Simulation summary

compound & symmetry & method & remark & c33 [GPa] & c44 [GPa] & c66 [GPa] & experiment \\
\hline
niobium triselenide & P21/m & optB86b-vdW & - & 97.2 & 32.0 & 18.2 & - \\
Cs2AgBiCl6 double perovskite & Fm-3m & revTPSS & - & 40.6 & 7.5 & 7.5 & C44 = 8.55 GPa (single crystal, 293 K, Brillouin light scattering) \\
rutile SnO2 & P42/mnm & MS2 & - & 395 & 89.1 & 192 & C33 = 449.6 GPa (cassiterite (rutile structure), 298 K), C44 = 103.1 GPa (cassiterite (rutile structure), 298 K), C66 = 207.4 GPa (single crystal) \\
zirconium tin carbide MAX phase & P63/mmc & rVV10 & - & 227 & 87.8 & 77.6 & - \\
alpha-aluminium oxide & - & MS2 & - & 495 & 149 & 166 & C33 = 498 GPa (corundum, single crystal, 293 K, ultrasonic), C44 = 146 GPa (α (sapphire), single crystal), C66 = 167 GPa (trigonal, single crystal) \\
B1 barium monoselenide & - & BLYP & - & 69.2 & 16.3 & 16.3 & - \\
Mn2Al3Si3O11(OH)3 & P21/m & revPBE+D3 & D3 may have made this false & 269 & 61.9 & 86.5 & - \\
gadolinium calcium oxoborate & Cm & vdW-DF-cx & - & 160 & 25.0 & 49.7 & - \\
perovskite sodium magnesium trifluoride & Pnma & rVV10 & - & 121 & 38.2 & 43.8 & - \\
TmZn & Pm-3m & AM05 & - & 100 & 52.3 & 52.3 & C44 = 52.2 GPa (300 K) \\
chalcopyrite CGSe & - & rVV10 & - & 80.8 & 36.7 & 37.1 & - \\
β-silver monoiodide & - & vdW-DF-cx & - & 43.1 & 3.8 & 4.1 & C33 = 35.4 GPa (β, single crystal, 298 K, constant electric field), C44 = 3.73 GPa (295 K), C66 = 3.99 GPa (wurtzite, 298 K) \\
body-centered cubic elemental tantalum & - & PBE+D3 & - & 284 & 82.2 & 82.2 & C44 = 82.5 GPa (at 25 °C, by ultrasonic pulse superposition, on a single crystal) \\
hexagonal diiron phosphide & - & RPBE & - & 297 & 101 & 96.3 & - \\
indium orthovanadate & Cmcm & revTPSS & - & 137 & 42.9 & 32.8 & - \\
hexaboron monoxide & R-3m & revPBE+D3 & - & 476 & 183 & 233 & - \\